Simulation summary

HSE06@PBE run on InBiSb4Se6Te3, 2D sheet, under an in-plane biaxial strain of +2.4% finished: calculated band gap = 1.01 eV
HSE06@PBE run on Cs2SnCdI6 (P4/m), +1.5% biaxial strain in the (100) plane finished: calculated band gap = 1.27 eV
PBE0@PBE run on PbZrO2Se (No. 99), under biaxial strain of +2% in the (100) plane, other dimensions fixed finished: calculated band gap = 3.71 eV
WC run on NbOsCo3Cu3 (No. 115) finished: calculated band gap = 0.00 eV
HSE06@PBE run on MgCdGe2P4 (I-4) finished: calculated band gap = 2.13 eV
HSE06@PBE run on GeSb2S2Te2, 2D sheet, under an in-plane biaxial strain of +1.6% finished: calculated band gap = 1.26 eV
r2SCAN meta-GGA run on rock-salt CsCl (No. 225) finished: calculated band gap = 5.50 eV; vs measured: CsCl (Pm-3m): band gap 8.1 eV
WC run on Fe3Co3S8 (No. 166), under biaxial strain of +3% in the (0001) plane finished: calculated band gap = 0.00 eV
GGA-PBE run on LuYAl2O6 (No. 225) finished: calculated band gap = 3.04 eV
GW (G0W0 from PBE) run on Sr2ZnN2 (No. 139) finished: calculated band gap = 1.70 eV
GGA-PBE run on CsRbHfCl6 (F-43m) finished: calculated band gap = 4.21 eV
HSEsol run on VNbO4 (No. 65) finished: calculated band gap = 0.00 eV
GGA-PBE run on Ga2AlN3 (No. 8) finished: calculated band gap = 2.60 eV; vs measured: Ga2AlN3 (alloy, P63mc): band gap 4.09 eV (film, photoluminescence peak)
GW (G0W0 from PBEsol) run on InGa2BN4 (P3m1) finished: calculated band gap = 1.76 eV
GGA-PBEsol run on WTiN (No. 31) finished: calculated band gap = 0.00 eV
PBE+D3(BJ) run on zinc-blende BeS (F-43m) finished: calculated band gap = 4.04 eV; vs measured: band gap 5.5 eV
GGA-PBE run on HgInGaTe4 (No. 82), under biaxial strain of +2.25% in the (001) plane, other dimensions fixed finished: calculated band gap = 0.56 eV
mBJ run on MgZn2O3 (No. 156) finished: calculated band gap = 3.02 eV; vs measured: MgZn2O3 (alloy, P63mc): band gap 3.99 eV (film, optical transmission)
HSE06@PBE run on ordered Mg2Sn0.5Si0.5O4 (No. 156), under uniaxial strain of +1.5% in the [0001] direction finished: calculated band gap = 4.64 eV
LDA (VWN) run on rhombohedral BaTiO3 (R3m), +2.4% biaxial strain in the (0001) plane finished: calculated band gap = 2.59 eV; vs measured: BaTiO3 (P4mm): band gap 3.3 eV (n-type)
GGA-PBE run on Li2BiNbS6 (R3) finished: calculated band gap = 0.00 eV
GW (G0W0 from PBE) run on AlBN2 (No. 8), under biaxial strain of -0.8% in the (100) plane finished: calculated band gap = 4.49 eV
SCAN run on La2ScHf (Pmm2) finished: calculated band gap = 0.00 eV
SCAN run on BaRhAgAs2 (No. 119), under biaxial strain of -3% in the (001) plane finished: calculated band gap = 0.00 eV